Task: estimate the PBEsol result for the band of the symmetric N-H stretch of NH2 bonded to Si (one mode per cell) at the reacting site before the step N-MoF5* + NH3 → N-MoF4(NH2)* + HF (earlier: MoF6 binds at N-H and loses F as HF; one surface proton had also moved) on NH2/NH-terminated β-Si3N4(0001) (6.0 NH2 nm⁻², 6.0 NH nm⁻²) (1.5 nm² surface cell) (remark: not checked against measurements).
Answer: infrared intensity per cell for polarization perpendicular to the surface 3.3 km/mol

Q: What does harmonic transition-state theory on RPBE//rev-vdW-DF2 give for the reaction Mo(N(CH3)2)2* + O* → Mo(CH3NCH2)(N(CH3)2)* + OH* on Mo(111)?
A: The log10(kf/s⁻¹) at 200 °C, per site at unit coverages is 5.2, the log10(kf/s⁻¹) at 300 °C, per site at unit coverages is 6.5, the log10(kf/s⁻¹) at 400 °C, per site at unit coverages is 7.5 and the log10 of the reverse rate constant in s⁻¹ at 300 °C, per site at unit coverages is 9.3.

Q: What does DD-r2SCAN give for the (Sn_In–Li_Zn) defect complex in monoclinic indium gallium zinc oxide (InGaZnO4) (P2/m) (ordered cation distribution, stable (not metastable) configuration for each charge state) (remark: the pair may not be bound; the supercell may bias an open shell's anisotropy; not checked against measurements)?
A: The minimum principal component of the elastic dipole tensor, charge state +2, Fermi level at the valence band maximum (positive for expansion) is -3.6 eV, the intermediate principal component of the defect elastic dipole in charge state +2, Fermi energy at the valence-band maximum, positive for a defect that expands the host is 0.3 eV and the largest principal elastic dipole component, q = +2, Fermi level referenced to and set at the VBM (positive sign for lattice dilation) is 10.6 eV.

Task: estimate the LDA result for Ti-doped monoclinic ZrO2 (P21/c) with 6.25% of cation sites substituted (epitaxially strained to the (001) plane of the polar phase at 0% biaxial strain, in its own lowest-energy orientation, single Zr30Ti2O64 SQS) (remark: not checked against measurements).
Answer: shortest lattice parameter of the pseudocubic cell 4.995 angstrom, intermediate axis length of the pseudocubic unit cell 5.201 angstrom and maximum pseudocubic lattice parameter 5.215 angstrom

Q: What does r2SCAN+rVV10 give for a single Mo adatom on a 1-ML pseudomorphic Ag overlayer on Ru(0001) (remark: not checked against measurements; the added element's arrangement is assumed)?
A: The minimum activation energy for surface diffusion by hopping is 0.020 eV.

Q: What does PBEsol give for the band of the O-H stretch of weakly hydrogen-bonded OH bonded to Si (2 modes per cell) at the reacting site before the step O-H* + O-HfCl3* → (O)2HfCl2* + HCl (earlier: HfCl4 binds at O-H and loses Cl as HCl) on amorphous SiO2 with 4.1 OH per nm² (1.5 nm² cell) (remark: such values missed their lab check in r2SCAN+rVV10; one small patch, and a learned potential made the glass)?
A: The harmonic vibrational frequency (intensity-weighted average) is 3536 cm⁻¹.

Q: What does r2SCAN give for CoSi2 (Fm-3m) (fluorite-type structure, in compression along [100], other stresses relaxed) (remark: past the first instability in r2SCAN)?
A: The strain energy at 26% compressive strain is 1231.6 meV per atom, the strain energy at 28% compressive strain is 1559.9 meV per atom and the strain energy at 30% compressive strain is 1953.6 meV per atom.

Q: What does PBEsol give for the Σ19 (331)[1-10] symmetric tilt grain boundary in diamond-cubic Ge (remark: not checked against measurements; may not be converged)?
A: The W_sep is 2.07 J/m^2.

Task: estimate the rev-vdW-DF2 result for Al(acac)I2 adsorbed on Al/Sc-terminated Al3Sc(111) (acac: acetylacetonate).
Answer: change in zero-point vibrational energy (ZPVE) upon adsorption -0.04 eV, net Bader charge of the adsorbate -2.54 e, work-function difference between the surface with and without the adsorbate, one adsorbate per 2.03 nm² -0.26 eV and highest harmonic wavenumber of the adsorbate 3067 cm⁻¹

Q: What does r2SCAN ΔSCF on r2SCAN+rVV10 geometries give for a C atom (in CH3AlCl; bonded to 3 H and Al) of reacted AlMe2Cl (split into CH3AlClF (with F from the slab, on F) and CH3 (on Si)) on F-terminated Si(100)-(2×1) (one F per dimer atom) (0.85 nm⁻² coverage) (remark: its lab check passed, but had no case like this; other products may be lower)?
A: The C 1s core-level binding energy (CLBE, from the surface's pre-adsorption vacuum level, aligned to one measured peak) is 289.76 eV.

Task: estimate the DD-r2SCAN result for Cr_Ga in β-Ga2O3 (lowest-energy configuration for each charge state) (remark: the supercell may bias an open shell's anisotropy; not checked against measurements).
Answer: formation energy sensitivity to equibiaxial tensile strain in the (001) plane for the defect with charge 0, ∂E_form/∂ε -8 meV/% and strain derivative of the defect formation energy under uniaxial tension along [100], charge state 0 -3 meV/%

Q: What does optB88-vdW//r2SCAN+rVV10 give for the reaction HfCp(NMe2)3 → Hf(C5H5)(NMe2)2* + NMe2* (HfCp(NMe2)3 = (cyclopentadienyl)tris(dimethylamido)hafnium) at a full inhibitor layer of ethanol (bound by EtOH → C2H5O* + ½ H2; 4.7 per nm²) on clean Cu(111) (surface cell area 1.48 nm²) (remark: not checked against measurements; a surface atom is drawn up, over an unknown barrier; includes a rearrangement of the surface; the inhibitors move aside, over an unknown barrier)?
A: The energy of the adsorbed products relative to the separated reactants is -0.04 eV.

Task: estimate the r2SCAN+rVV10 result for O-adsorbed Al(100) (θ = 12.6 O/nm², initially adsorbate-free surface) (1.27 nm² supercell) (remark: a rebuilt layer, which a real surface needn't reach; this method missed its lab check on level shifts).
Answer: vacuum level relative to the Fermi level 3.89 eV and change in work function from the unmodified surface -0.53 eV

Q: What does r2SCAN+rVV10//rev-vdW-DF2 give for CHCHCHCHCHCH on Al-terminated gamma-TiAl(110) (remark: the same calculation in rev-vdW-DF2 missed its lab check; the slab's lower magnetic state isn't used)?
A: The reaction energy of formation from gaseous CH4 and gaseous H2 is 7.13 eV.

Q: What does r2SCAN+rVV10 give for Zr(NEtMe)4 adsorbed on bare Cu2O(111) (molecular adsorption, coverage 0.81 nm⁻²) (remark: the surface is metastable, as it has a lower form)?
A: The largest C-N bond length change upon adsorption is -0.040 angstrom.

Q: What does PBEsol on r2SCAN+rVV10 geometries give for a freestanding (101)-oriented tetragonal Hf0.5Zr0.5O2 (P42/nmc) thin film with a thickness of 6 cation layers (indexed on a 3.6 × 3.6 × 5.2 Å cell, Hf and Zr in alternate planes, bare, doped with 2 Y for Hf and 1 O vacancy per 45 Å² cell, dopants in the middle layers) (remark: not checked against measurements; the doped film is only metastable)?
A: The solution energy with chemical potentials set by bixbyite-type Y2O3 and m-HfO2 is -0.216 eV per Y and the abs. change in face-to-face E_vac offset (doped vs. undoped) is 0.43 eV.

Q: What does PBEsol ΔSCF on HSE06 geometries give for a Zr atom (bonded to 6 O at 2.00 to 2.73 Å; 1.8 Å from the defect's centre; 1.3 Å into the orthorhombic Hf0.5Zr0.5O2 from the interface) at an O vacancy (charge 0; 0.4 Å into the orthorhombic Hf0.5Zr0.5O2 from the interface) in a stack of o-Hf0.5Zr0.5O2(100) on a-SiO2 (remark: atoms' shifts narrowly missed their lab check; one small model of the interface; the alloy is an ordered stand-in)?
A: The Zr 3d core-level shift relative to the same atom in the defect-free structure is -0.91 eV, the Zr 3d binding-energy shift excluding final-state screening, vs. the same atom with no defect is -0.24 eV and the final-state contribution to the Zr 3d core-level shift relative to the same atom without the defect is -0.67 eV.

Task: estimate the r2SCAN result for a freestanding 1.17 nm (110) film of cubic Au (Fm-3m) (number of atomic layers N = 8).
Answer: relaxed d_1,2 (top layer = 1) 1.252 angstrom, relaxed d_2,3 (top layer = 1) 1.595 angstrom and relaxed d_3,4 (top layer = 1) 1.399 angstrom

Q: What does optB88-vdW//rev-vdW-DF2 give for cleavage of SiH3SiH2SiH2* into SiH3SiH2* and SiH2* on IrSi(011) terminated by Si (axis convention b < a < c) (remark: not checked against measurements; an adsorbate has partly split)?
A: The reaction energy for separately adsorbed reactants and products is -1.06 eV.

Task: estimate the HSE06 result for Pt-site Nb in free-standing 1T-PtSe2 single layer (remark: a hybrid suits the metal reservoir poorly; not checked against measurements).
Answer: formation energy when neutral (from bcc Nb and fcc Pt) -0.53 eV

Task: estimate the ωB97M-V//ωB97X-D3(BJ) result for gaseous BMe(OAc) (name: (acetato)(methyl)boron) (remark: not checked against measurements).
Answer: IP_ad 6.39 eV

Experiment gives YSn3 (Pm-3m) a = 4.667 Å (experimental value quoted from Kawashima et al.).
Q: What does PBEsol give for AuCu3-type YSn3 (Pm-3m)?
A: The cell length a is 4.6454 angstrom.

Task: estimate the CCSD(T)//PBE0-D3(BJ) result for the gas-phase reaction SiH2(NHtBu)2 + NH3 → SiH(NH2)(NHtBu)2 + H2.
Answer: ΔH_rxn at 298 K -57.4 kJ/mol

Task: estimate the r2SCAN result for Si-site S at the symmetric tilt grain boundary with (114) boundary plane and [1-10] tilt axis in C11b WSi2 (replacing the least crowded silicon atom, one solute atom for every 0.82 nm²) (remark: not checked against measurements).
Answer: segregation energy relative to a substitutional site in bulk WSi2 (negative = favorable segregation) -1.58 eV

Q: What does scalar-relativistic r2SCAN give for an isolated pair of neutral He and Ge atoms (lowest electronic state found, spin-unrestricted)?
A: The number of spin-up minus spin-down electrons with the atoms 0.3 Å apart is 2, the number of spin-up minus spin-down electrons with the atoms 0.35 Å apart is 2, the number of spin-up minus spin-down electrons with the atoms 0.4 Å apart is 2, the number of spin-up minus spin-down electrons with the atoms 0.45 Å apart is 2, the number of spin-up minus spin-down electrons with the atoms 0.5 Å apart is 2 and the number of spin-up minus spin-down electrons with the atoms 0.6 Å apart is 2.

Q: What does r2SCAN+rVV10 give for the reaction Zr* + 2 BCl3(g) → [2 B in Zr's place, with 2 Cl adsorbed]* + ZrCl4(g) at a top Zr atom (originally bonded to 6 O) on bare monoclinic ZrO2(-111) (1.33 nm² cell) (remark: not checked against measurements)?
A: The reaction energy for the conversion step is -4.92 eV.

Q: What does r2SCAN + spin-orbit coupling give for Cu3Au-type Cu3Pd (remark: not checked against measurements)?
A: The ρλ at constant λ is 8.29 ×10⁻¹⁶ Ω m².

Q: What does transition-state theory on r2SCAN-D4//PBE0-D3(BJ) give for the gas-phase reaction B(OMe)3 → BH(OMe)2 + HCHO (remark: not checked against measurements)?
A: The log10 of the high-pressure-limit unimolecular rate constant k∞ in s⁻¹ at 200 °C is -19.4, the log10 of the high-pressure-limit unimolecular rate constant k∞ in s⁻¹ at 300 °C is -13.6 and the log10 of the high-pressure-limit unimolecular rate constant k∞ in s⁻¹ at 400 °C is -9.5.

Q: What does r2SCAN+rVV10 give for initially adsorbate-free monoclinic HfO2(001) (restructured, HCl uptake of 5.7 molecules nm⁻²) (1.05 nm² supercell) (remark: a rebuilt layer, which a real surface needn't reach)?
A: The average Bader charge on added H atoms coordinated to 1 O is 0.63 e and the average H–O bond length of added H bonded to 1 O is 0.969 angstrom.

Task: estimate the scalar-relativistic MP2 result for a single gas-phase pair of neutral K and Ti atoms (lowest electronic state found, relative to the separated-atom limit) (remark: not checked against measurements).
Answer: interatomic potential energy U(r) at r = 0.7 Å 324.8 eV, interatomic potential energy U(r) at r = 0.8 Å 195.6 eV, interatomic potential energy U(r) at r = 0.9 Å 122.8 eV, interatomic potential energy U(r) at r = 1 Å 83.12 eV, interatomic potential energy U(r) at r = 1.1 Å 57.41 eV and interatomic potential energy U(r) at r = 1.2 Å 39.23 eV

Q: What does r2SCAN+rVV10 give for rock salt Al0.67Sc0.33N with Ge on 6.25% of the cation sites and compensating vacancies on 2.08% of the cation sites (stress-free, one quasi-random Al28Sc16Ge3N48 cell)?
A: The cell volume normalized per cation site is 18.79 Å^3.

Task: estimate the r2SCAN+rVV10 result for oxygen-doped wurtzite Al0.75Sc0.25N (12.5% of the anion sites) with 4.17% compensating cation vacancies (fully relaxed, single Al34Sc12N42O6 SQS).
Answer: mean BEC of O perpendicular to c -2.15 e and average Born effective charge of O, ∥ c -2.49 e